DFT results

Formula	Space group	System	Method	Volume [Å³ per atom]	experimental value
MnP-type PtSi	-	uniaxial strain ε = +1% along [100]	PET-OMAD-S (machine-learned potential)	14.9	unstrained PtSi (Pnma): volume 14.95 Å³/atom (diffraction)
HgLi	No. 166	-	GGA-PBEsol	19.2	HgLi (Pm-3m): volume 17.76 Å³/atom (diffraction)